Task: estimate the PBEsol result for La5Si2O12 (No. 12).
Answer: near-Fermi-level density of states (DOS, window half-width ≈ 0.4 eV) 0.576 states/eV per atom, GH 55.58 GPa, E_VRH 148.1 GPa, Hill-averaged Poisson ratio 0.332, polycrystalline longitudinal sound velocity 6.143 km s⁻¹ and shear sound speed (polycrystalline) 3.082 km s⁻¹

Task: estimate the PBEsol result for the (10-10) face of Sc3PdAl3Si2 (No. 189) (film 11.4 angstroms in thickness).
Answer: specific surface energy 1.54 J m-2

Task: estimate the PBEsol result for La4RuZn2 (No. 12).
Answer: near-Fermi-level density of states (DOS, window half-width ≈ 0.2 eV) 0.929 states/eV per atom, GH 16.54 GPa, E_VRH 44.99 GPa, Hill-averaged Poisson ratio 0.360, polycrystalline longitudinal sound velocity 3.163 km s⁻¹ and shear sound speed (polycrystalline) 1.480 km s⁻¹

Q: What does PET-OMAD-S (machine-learned potential) give for the (10-11) face of CaZn2P2 (No. 164) (film 9.2 angstroms in thickness)?
A: The specific surface energy is 1.05 J m-2.

Q: What does PET-OMat-S (machine-learned potential) give for Ca3Au2AgIn3 (No. 189)?
A: The GH is 17.83 GPa, the E_VRH is 47.56 GPa, the second-order elastic constant C11 is 81.22 GPa, the second-order elastic constant C12 is 32.88 GPa, the second-order elastic constant C13 is 44.48 GPa and the second-order elastic constant C33 is 45.24 GPa.

Task: estimate the HISS result for MnGa4 (R-3m).
Answer: near-Fermi-level density of states (DOS, window half-width ≈ 0.4 eV) 0.207 states/eV per atom and maximum local spin moment 2.970 μB
As measured, MnGa4 (Im-3m) has an ordered moment of 0.8 μB (for Mn, at 1.5 K, by neutron powder diffraction, on a polycrystal).

Q: What does LDA give for Sr substituting for U in UIr2Si2 (I4/mmm) (1 in 6) (remark: doubtful: it includes the strain energy of another functional's geometry)?
A: The substitution energy E_sub is -0.41 eV.

Task: estimate the TASK result for Pb2CdS3 (No. 71).
Answer: calculated widest DOS gap near the Fermi level EF 1.444 eV and calculated energy gap between occupied and unoccupied states 1.444 eV

Task: estimate the rev-vdW-DF2 result for the (110) surface of TiHfNbC3 (I4mm) (8.9 Å film).
Answer: work function φ 4.25 eV

Q: What does r2SCAN give for the (101) face of Ta2Rh2In (No. 139) (film 9.3 angstroms in thickness)?
A: The work function φ is 4.14 eV.

Task: estimate the SCAN+rVV10 result for a neutral indium vacancy defect (Vac_In) (site 5 of 6) in In6PSb5 (No. 8) (36-atom supercell, referenced to the pure elements) (remark: doubtful: it includes the strain energy of another functional's geometry).
Answer: defect formation enthalpy ΔHf 2.59 eV

Task: estimate the HSE06 result for carbon at the nitrogen position (C_N) (site 1 of 6) in Sc4InAlN6 (No. 156) (1-in-24 replacement) (remark: doubtful: a missing or small moment may come from starting with too little spin, or none).
Answer: total magnetization of the cell 0.000 μB and maximum local spin moment 0.000 μB

Q: What does HSE06 give for a neutral gallium antisite on the copper site (Ga_Cu) (8-fold site) in LaCu3Ga4 (No. 123) (supercell of 32 atoms)?
A: The near-Fermi-level density of states (DOS, window half-width ≈ 0.4 eV) is 0.382 states/eV per atom.

Q: What does BEEF-vdW give for La3Au2Si4 (C2/m)?
A: The near-Fermi-level density of states (DOS, window half-width ≈ 0.2 eV) is 0.523 states/eV per atom.

Task: estimate the HSE06 result for ordered PbS0.625Se0.375 (No. 1).
Answer: calculated widest DOS gap near the Fermi level EF 0.816 eV and calculated energy gap between occupied and unoccupied states 0.816 eV

Task: estimate the r2SCAN result for BaPtGaSnGe (No. 39).
Answer: formation energy -0.71 eV/atom

Task: estimate the PBEsol result for the (010) face of ScInAlN3 (No. 15) (film 4.7 angstroms in thickness).
Answer: work function φ 5.01 eV

Task: estimate the rVV10 result for the (0001) face of CoNi2 (No. 164) (film 18.0 angstroms in thickness).
Answer: net magnetization 0.99 μ_B/atom

Task: estimate the LDA result for a neutral cadmium vacancy defect (Vac_Cd) (site 1 of 2) in MgCd2Zn3Te6 (No. 8) (supercell of 36 atoms) (remark: doubtful).
Answer: total magnetization of the cell 0.010 μB

Task: estimate the HSE06 result for the (110) face of AuInSn (No. 216) (film 7.0 angstroms in thickness) (remark: doubtful: it includes the strain energy of another functional's geometry).
Answer: specific surface energy 0.60 J m-2

Q: What does r2SCAN give for the (100) face of La3Si2C2 (No. 139) (film 5.7 angstroms in thickness)?
A: The near-Fermi-level density of states (DOS, window half-width ≈ 0.2 eV) is 0.731 states/eV per atom.

Task: estimate the r²SCAN+rVV10 result for NiCu2Al (No. 123).
Answer: formation energy -0.28 eV/atom

Task: estimate the r2SCAN result for W3MoGe2Si6 (C2/m).
Answer: a-axis length 8.533 angstrom, unit cell dimension b 3.237 angstrom, lattice parameter c 12.53 angstrom and β (conventional cell) 106.8 degrees

Task: estimate the PBEsol result for antimony at the phosphorus position (Sb_P) in MgPt5P (No. 123) (1-in-4 replacement).
Answer: substitution energy E_sub 1.81 eV

Task: estimate the r2SCAN result for Cu substituting for W in hexagonal WSi2 (P6222) (1 in 9).
Answer: substitution energy E_sub 2.86 eV

Task: estimate the LAK result for a freestanding sheet of SiSSe (No. 14) (2 monolayers).
Answer: EA 2.99 eV

Q: What does r²SCAN+rVV10 give for a neutral gold antisite on the manganese site (Au_Mn) in MnAu5Al (No. 123) (supercell of 28 atoms)?
A: The near-Fermi-level density of states (DOS, window half-width ≈ 0.4 eV) is 0.293 states/eV per atom, the spin polarization ratio near the Fermi energy is -2.33 %, the total magnetization of the cell is 4.619 μB and the maximum local spin moment is 4.502 μB.

Q: What does PBEsol give for the (001) surface of K2PuCl6 (C2/m) (12.0 Å film) (remark: doubtful: the cells may differ in a second way, such as a distortion that only some of them made, so their differences needn't come from the stated change)?
A: The specific surface energy is 0.07 J m-2.

Task: estimate the SCAN+rVV10 result for ZrSe2I2 (No. 12).
Answer: harmonic average of the effective mass of holes over crystal directions 1.833 m_0

Q: What does PBEsol give for CsKPdH6 (No. 216)?
A: The bulk modulus B0 is 15 GPa.

Task: estimate the r²SCAN+rVV10 result for iridium at the silicon position (Ir_Si) in fluorite-type CoSi2 (No. 225) (1-in-32 replacement) (remark: doubtful).
Answer: substitution energy E_sub 0.99 eV

Task: estimate the r2SCAN result for Ni4Al (No. 87).
Answer: near-Fermi-level density of states (DOS, window half-width ≈ 0.2 eV) 1.358 states/eV per atom